crystal	symmetry	system	measured	functional	remark	bulk elastic modulus [GPa]
L12 Pt₃Pb	No. 221	-	-	PBE	-	173
trigonal Au₂CuIn₃Sn₆	No. 156	-	-	PET-OMat-S (machine-learned potential)	-	48
trigonal Cu₂GaInO₄	No. 164	-	-	SevenNet-0 (machine-learned potential)	-	138
trigonal CdZn₃S₂Se₂	No. 156	-	-	SevenNet-l3i5 (machine-learned potential)	-	58
orthorhombic Mo₃ReSe₈	No. 25	-	-	GFN1-xTB (tight binding)	doubtful: it relaxed to a cell whose proportions differ from the given one's by over 8%	42
rhombohedral Ga₅AlP₂As₄	No. 146	-	-	GFN1-xTB (tight binding)	-	59
PtFe5	Cmmm	-	-	EAM (force field)	-	223
monoclinic HfWO₄	No. 7	-	-	MACE-MPA-0 (machine-learned potential)	-	187
L12 MnZn3	Pm-3m	on the lattice of TiZn3	-	SevenNet-l3i5 (machine-learned potential)	-	56
triclinic MgCdZn₂O₄	No. 1	-	-	MACE-MPA-0 (machine-learned potential)	-	96
half-Heusler HfNiSi	-	-	-	MACE-MPA-0 (machine-learned potential)	-	163
bcc tantalum	-	-	bulk modulus 192 GPa (bcc, single crystal, 300 K, adiabatic)	PBEsol	-	209
cubic Ca₃SnS	No. 221	using the Ca₃GeS cell parameters	-	PBE	-	44
trigonal ZrTiMoN₃	No. 156	-	-	PET-OMat-S (machine-learned potential)	-	270
GaSe	P-6m2	-	bulk modulus 35.5 GPa (synchrotron X-ray diffraction in a diamond anvil cell)	LDA	-	32
wurtzite silicon carbide	-	-	SiC (phase not stated): bulk modulus 213 GPa (ceramic of density 3.12 g/cm3)	PET-OMat-S (machine-learned potential)	-	209